First-principles data

Cd5SnS4Se2 in P-3m1 by r2SCAN+SOC → average volume per atom 21.8 Å3/atom
VF5 in Cc, at 0.5 GPa by r2SCAN+D3(BJ) (remark: doubtful: two programs disagree under rVV10) → average volume per atom 13.4 Å3/atom [experimental value: VF5 (Pnma) at ambient pressure: volume = 14.16 Å³/atom (diffraction)]
Hf4Al2CF in No. 164 by DFT (PBEsol) → average volume per atom 16.3 Å3/atom
Ba2AuCu in No. 123 by DFT (PBEsol) → average volume per atom 29.2 Å3/atom
ZrTi2Te6 in No. 162 by BEEF-vdW → average volume per atom 29.7 Å3/atom
Ta2PdAu3 in P4mm by optB88-vdW → average volume per atom 17.2 Å3/atom
Sc2AuCu in No. 225 by hybrid DFT (HSE06) → average volume per atom 18.5 Å3/atom
WRuIr2 in No. 139 by r2SCAN+rVV10 → average volume per atom 14.2 Å3/atom
ScPdAg in No. 107 by DFT (r2SCAN) → average volume per atom 17.6 Å3/atom
CdCu2SiSe4 in I-42m by MACE-MPA-0 (machine-learned potential) → average volume per atom 23.2 Å3/atom
NaPt2Se3 in No. 166 by r2SCAN+SOC → average volume per atom 23.2 Å3/atom
MgBe5S2Te4 in No. 156, uniaxial strain ∥ [0001]: +1.5% by r2SCAN+SOC → average volume per atom 21.6 Å3/atom
ZrRhAl2 in No. 123 by PET-MAD-S 1.6 (machine-learned potential) → average volume per atom 16.2 Å3/atom
In4PBi3 in P-43m by r2SCAN+D3(BJ)+SOC → average volume per atom 34.6 Å3/atom
Pd2GeSi in No. 99 by PET-MAD-S 1.6 (machine-learned potential) → average volume per atom 15.1 Å3/atom
α-SrSiO3, biaxial ε∥ = +0.8%, (100) plane by hybrid DFT (HSE06) → average volume per atom 15.1 Å3/atom [experimental value: unstrained SrSiO3 (C2/c): volume = 14.87 Å³/atom (293 K, diffraction)]
Si6CSn2Ge3 in C2, +0.8% biaxial strain in the (001) plane by DFT (PBEsol) → average volume per atom 20.7 Å3/atom
Na3HgF6 in No. 146 by r2SCAN+D3(BJ)-ATM → average volume per atom 14.1 Å3/atom
Ta2GaC MAX phase in No. 194, biaxial ε∥ = -2.4%, (0001) plane by MS-PBEl → average volume per atom 13.8 Å3/atom
CaYRh2 in No. 225 by DFT-LDA → average volume per atom 18.4 Å3/atom
Hf3S4Se2 in No. 156 by r2SCAN+D3(BJ) → average volume per atom 23.3 Å3/atom
Fr2NaGaF6 in No. 225 by r2SCAN+D3(BJ)-ATM → average volume per atom 17.0 Å3/atom
Au5Ag in P2/m by r2SCAN+D3(BJ) → average volume per atom 17.2 Å3/atom
Zr3PdZn2 in P4/mmm by DFT (PBEsol) → average volume per atom 17.9 Å3/atom